1. Ru₃NiPt₂Al₆ [Cmmm], (010) slab, 19.2 Å slab: r2SCAN meta-GGA work function 4.89 eV
2. rhombohedral V₂O₃, (0001) slab, 9.5 Å slab: rev-vdW-DF2+U (remark: doubtful) work function 3.10 eV; vs measured: V2O3 (R-3c): work function = 4.9 eV (average for clean surface)
3. D019 Ti3Sn [P63/mmc], (0001) surface, 4.8 Å film: DFT (PBE) work function 4.23 eV
4. NiSi, (001) film, about 11 Å thick, with Al for the outermost Si: DFT (PBE) work function 3.96 eV
5. NiTi2 [Fm-3m], (111) surface, 13.3 Å film: DFT (PBEsol) work function 3.01 eV
6. Ca₃Au [Pnma], (100) slab, 7.8 Å slab: DFT-LDA work function 2.66 eV
7. In3NAs2 [I-4m2], (100) surface, 8.1 Å film: DFT (PBE) (remark: doubtful) work function 4.56 eV
8. Ir₂Pd₃ [Immm], (001) slab, 13.6 Å slab: DFT (PBEsol) work function 4.99 eV
9. GeSSe [P3m1], 2D sheet, 4 monolayers: PBEsol+D3(BJ) (remark: doubtful) work function 5.49 eV
10. IrNiSi₂ [Pmm2], (110) slab, 4.5 Å slab: DFT-LDA work function 5.15 eV
11. CoAl, (110) film, about 8 Å thick, with Ge for the outermost Al: r2SCAN meta-GGA work function 4.92 eV
12. GeNiSi [F4̄3m], (110) slab, 9.8 Å slab: DFT-LDA work function 4.95 eV
13. Cu₃Sn, (0001)-oriented film, about 9 Å thick, with gold in place of the outermost tin: DFT-LDA work function 5.18 eV
14. FeCo₂NiB₂ [Fmm2], (110) slab, 7.2 Å slab: DFT (PBEsol) work function 4.71 eV
15. Pd, (311)-oriented film, about 10 Å thick, with copper in place of the outermost palladium: DFT-LDA work function 5.16 eV
16. hcp Fe, (101̄0) slab, 8.5 Å slab: revPBE (remark: doubtful) work function 4.38 eV; vs measured: Fe (Im-3m): work function = 4.31 eV (polycrystal)
17. NbZrN₂ [P6̄m2], (112̄0) slab, 7.6 Å slab: r2SCAN meta-GGA work function 3.93 eV
18. FeB-type TiSi [Pnma], (100) surface, 9.8 Å film: DFT (PBE) work function 2.99 eV
19. α-MoSi₂, (001) slab, 15.6 Å slab: DFT (PBEsol) work function 4.51 eV; vs measured: MoSi2 (I4/mmm): work function = 4.73 eV
20. MoAl₁₂ [Im3̄], (001) slab, 11.3 Å slab: DFT-LDA work function 4.00 eV
21. CoCu2 [I4/mmm], (110) surface, 3.5 Å film: revPBE work function 4.42 eV
22. ε-Ti2N [P42/mnm], (100) surface, 9.9 Å film: DFT (PBE) work function 3.31 eV
23. Ba₂CuO₃ [Immm], (001) slab, 6.5 Å slab: DFT (PBEsol) work function 1.54 eV
24. α-Zr [P63/mmc], (10-11) surface, 4.9 Å film: DFT (PBE) (remark: doubtful: the cells may differ in a second way, such as a distortion that only some of them made, so their differences needn't come from the stated change) work function 3.82 eV; vs measured: Zr (P63/mmc): work function = 4 eV
25. BaPb3 [R-3m], (0001) surface, 14.2 Å film: r2SCAN meta-GGA work function 3.14 eV
26. CdI2-type FeBr₂ [P3̄m1], 2D sheet, 1L: rev-vdW-DF2 work function 5.41 eV
27. orthorhombic IrSi, (001) slab, 12.5 Å slab: DFT (PBEsol) work function 4.87 eV; vs measured: IrSi (Pnma): work function = 5.08 eV (photoemission in UHV)
28. Fe₂S₃ [R3̄c], (0001) slab, 4.6 Å slab: r2SCAN+rVV10 (remark: doubtful) work function 5.84 eV
29. TiPdSi₂ [Pmn2₁], (100) slab, 7.8 Å slab: DFT (PBEsol) work function 4.66 eV
30. SnC [Fm-3m], (001) surface, 4.7 Å film: DFT (PBE) work function 4.19 eV
31. Sb, (101̄1)-oriented film, about 11 Å thick, with bismuth in place of the outermost antimony: HSE06 hybrid DFT (remark: doubtful: this k-mesh is coarse for a metal) work function 4.19 eV
32. 2H graphite (C), 2D sheet, 1L: rev-vdW-DF2 (remark: doubtful) work function 4.39 eV; vs measured: C (P63/mmc): work function = 4.8 eV (film, 7 layers, Kelvin probe force microscopy in ultra-high vacuum)